Calculated properties

rVV10 run on ordered In₀.₂₅Ga₀.₇₅TeI in P1 finished: conduction-band effective mass = 0.31 m_e
optB88-vdW run on CaAg₂Ga₃ in P6/mmm, cell parameters taken from CaPd₂Ga₃ finished: density of states N(E) averaged over approximately EF ± 0.2 eV = 0.249 states/eV per atom
r2SCAN meta-GGA run on BeS in P4₂/mnm finished: min. optical phonon freq. at Γ (imag. as negative) = 72.99 cm^-1, lattice thermal conductivity (κxx + κyy + κzz)/3 at 300 K = 67.19 W m-1 K-1, lattice thermal conductivity κ⊥ (normal to c) at 300 K = 53.08 W m-1 K-1, c-axis component of the lattice thermal conductivity tensor at 300 K = 95.41 W m-1 K-1, direction-averaged lattice contribution to the thermal conductivity at 300 K with every element isotopically pure = 70.21 W m-1 K-1
SCAN+rVV10 run on LiSiNO in Pmmn finished: computed Eg = 4.83 eV
r2SCAN+D3(BJ)-ATM run on TiPd₂In in P4/mmm finished: heat of formation = -0.61 eV/atom
DFT (PBEsol) run on LaAuSi in P6₃mc finished: bulk modulus = 95 GPa
r2SCAN meta-GGA run on Ga₃BNSb₃ in Amm2 finished: bulk modulus = 74 GPa
r2SCAN meta-GGA run on YAl₃ in R-3m finished: V/N = 19.1 Å³ per atom
HSE06 hybrid DFT run on FeRu₃ in C2/m (remark: not the ground state) finished: total magnetic moment per atom = 0.56 μB/atom
PET-OMat-S (machine-learned potential) run on BaAlGaB₂O₇ in R3, +1.2% strain applied along the [11-20] axis finished: strain energy per atom = 0.882 meV atom⁻¹, σ (uniaxial, tension positive) = 1.390 GPa
DFT (PBEsol) run on zinc-blende CdSe, +1% biaxial strain parallel to (110) finished: V/N = 28.5 Å³ per atom; vs experiment: unstrained CdSe (P63mc): volume = 28.05 Å³/atom (diffraction)
r2SCAN+D4 run on BaMg₂P₂O₈ in R-3 (remark: without LO-TO splitting) finished: highest Γ-point phonon frequency = 1178 cm^-1
optB86b-vdW run on YZrAs in P4/nmm finished: heat of formation = -1.05 eV/atom
MN15-L run on α-B, at 2.5 GPa finished: computed smallest direct gap = 1.919 eV; vs experiment: B (amorphous): smallest direct gap = 1.38 eV (film, from spectral dependence of imaginary permittivity, optical constants)
vdW-DF-cx run on CdZn₂S₃ in I-4m2, +1.5% biaxial strain parallel to (001) finished: computed smallest direct gap = 1.703 eV
r2SCAN meta-GGA run on ZnAl2SnBi4 in I-42m (remark: without LO-TO splitting) finished: highest Γ-point phonon frequency = 290 cm^-1
DFT (PBEsol) run on ordered Sc₀.₂₅In₀.₅Al₀.₂₅N in R-3m, +2.4% biaxial strain parallel to (0001) finished: cell length a = 3.239 Å, lattice constant c = 30.50 Å, density = 6.428 g/cm3, mean nearest-neighbor separation = 2.230 Å, shortest Sc–neighbor distance in the first coordination shell = 2.239 Å, longest Sc–neighbour distance in the first coordination sphere = 2.239 Å
rMS-RPBEl run on Zn5S3Se2 in I-4m2 finished: heat of formation = -0.66 eV/atom
DFT (PBEsol) run on HfAl₅ in Cmmm finished: heat of formation = -0.21 eV/atom
DFT (PBEsol) run on Li₅Pt in P4/mmm finished: V/N = 16.3 Å³ per atom
HSE06 hybrid DFT run on Sr₂GeO₄ in I4/mmm, +1% biaxial strain parallel to (001) finished: computed Eg = 4.44 eV
HISS run on CsClF₆ in R-3m, +2% [11-20] uniaxial strain, lateral dimensions fixed finished: computed Eg = 5.21 eV
r2SCANh run on Al₂S₂Se in Imm2 finished: computed smallest direct gap = 2.229 eV
EAM (force field) run on Pd₃Pt₅ in Amm2 finished: elastic Debye temperature θD = 251.9 K
r2SCAN meta-GGA run on Cr₂Co in Fd-3m finished: min. optical phonon freq. at Γ (imag. as negative) = 141.2 cm^-1
PET-MAD-S 1.6 (machine-learned potential) run on LiAlTe₂ in P-3m1 finished: heat of formation = -0.74 eV/atom
WC run on ScZr₂AgCu₂Al₃ in Amm2 finished: heat of formation = -0.41 eV/atom
HSE06 hybrid DFT run on BaPdH₂ in R-3m finished: computed Eg = 1.58 eV
mBEEF run on CuCo₅ in P-62m finished: heat of formation = 0.03 eV/atom
revTPSS run on PbTe in P6₃/mmc, +2.4% biaxial strain parallel to (11-20) finished: V/N = 35.4 Å³ per atom; vs experiment: unstrained PbTe (Fm-3m): volume = 33.36 Å³/atom (120 K, diffraction)
HSE06 hybrid DFT run on Lu3BiO3 in C2/m finished: computed Eg = 0.52 eV
rMS-RPBEl run on SbO₂F in Cc finished: computed Eg = 1.57 eV